Simulation summary

[r²SCAN] MgCu2-type Mo2Hf: heat of formation = -0.17 eV/atom; vs measured: formation enthalpy -19.2 kJ/mol, or -0.06633 eV/atom (powder, high-temperature direct synthesis calorimetry)
[r²SCAN] AlTaY (P4/nmm): heat of formation = -0.24 eV/atom
[r²SCAN] SnIn6Sr2 (P-3m1): heat of formation = -0.40 eV/atom
[r2SCAN+rVV10] ordered Rb0.25K0.75ZnCl3 (R32): heat of formation = -1.69 eV/atom